Simulation summary

hybrid DFT (HSE06) predicts that BaCaZnBi2 in Cmc2_1 (+1.5% biaxial strain in the (001) plane) has a calculated band-gap energy of 0.39 eV. PET-OMAD-S (machine-learned potential) gives Mg4HgSTe4 in R3m (on the lattice of Cd4HgSTe4) a lowest optical-branch frequency at the BZ center (negative for an imaginary mode) of 18.30 cm^-1. hybrid DFT (HSE06) gives MgTiPt6 in P4/mmm a lowest optical-branch frequency at the BZ center (negative for an imaginary mode) of 89.25 cm^-1. EV93 predicts that delafossite YCuO2 in R-3m has an absorption edge at α = 10 μm⁻¹ of 3.025 eV, a reflectance (589 nm) of 16.63 %, a refractive index at 589 nm of 2.377, an optical constant k at λ = 589 nm of 0.000, a refractive index at 193 nm of 1.707 and an optical constant k at λ = 193 nm of 0.808. DFT (PBEsol) predicts that Co5Al in Amm2 has a density of states within about 0.4 eV of the Fermi energy of 1.157 states/eV per atom, a spin polarisation in the vicinity of the Fermi level of -55.85 % and a maximum atom-resolved spin moment of 1.434 Bohr magnetons. MACE-MPA-0 (machine-learned potential) predicts that wolframite-type indium vanadate in P2/c (+3% biaxial strain in the (001) plane, other dimensions held) has a strain energy per atom of 19.47 meV/atom and a mean biaxial stress (tension positive) of 8.210 GPa. DFT (PBEsol) gives Lu3MoO6 in R-3 (remark: doubtful) a magnetization M of 0.30 μB per atom. PET-OMat-S (machine-learned potential) gives In3Ga2AlSb6 in Pmm2 a formation enthalpy of -0.11 eV per atom. hybrid DFT (HSE06) predicts that ordered ZnS0.25Se0.75 in Cm (-1% biaxial strain in the (001) plane) has a calculated direct band gap of 2.578 eV. GFN1-xTB (tight binding) gives ordered In0.25Al0.75P in Pm an average volume per atom of 22.7 Å3/atom. PET-MAD-S 1.6 (machine-learned potential) predicts that PbO2 (lead dioxide) in I4_1/amd (remark: without LO-TO splitting) has a maximum zone-center phonon frequency (no LO-TO splitting) of 628 cm^-1. In the lab, PbO2 (P42/mnm) shows a highest zone-centre phonon of 653 cm⁻¹ (Raman). hybrid DFT (HSE06) predicts that ordered Mg0.25Zn0.75Se in R3m has a calculated direct band gap of 2.486 eV.